crystal	space group	theory	cell volume per atom [Å³ per atom]	expt.
monoclinic Ca2LaNi4Al2	C2/m	r2SCAN meta-GGA	19.1	-
tetragonal MgIr4Ga3	P4/mmm	r2SCAN meta-GGA	13.9	-
triclinic InTiF6	P-1	r2SCAN+U	14.1	-
triclinic C16H13N3O2	P-1	r2SCAN+rVV10	9.4	-
orthorhombic Ti3TaMn4	Pmmm	r2SCAN meta-GGA	13.8	-
Li2AmSiO4	I-42m	r2SCAN meta-GGA	11.2	-
monoclinic RbSr2NpO6	P2_1/c	r2SCAN meta-GGA	17.6	-
monoclinic Fe3Al5O12	C2/m	r2SCAN+U	9.9	-
La2ZnMnO6	P21/c	r2SCAN+U	11.9	-
orthorhombic Fr2CmO3	Cmc2_1	r2SCAN meta-GGA	24.9	-
orthorhombic Pd7Te4	P2_12_12	r2SCAN meta-GGA	19.9	-
monoclinic Ti2Ta6V	C2/m	r2SCAN meta-GGA	17.5	-
monoclinic YAc2MoO6	P2_1/c	r2SCAN+U	15.0	-
phenakite-type Li2BeF4	-	r2SCAN meta-GGA	10.7	volume = 10.82 Å³/atom (diffraction)
Y3TaRu4	P4/mmm	r2SCAN meta-GGA	18.4	-
C38H20N4O2	P-1	r2SCAN+rVV10	9.7	-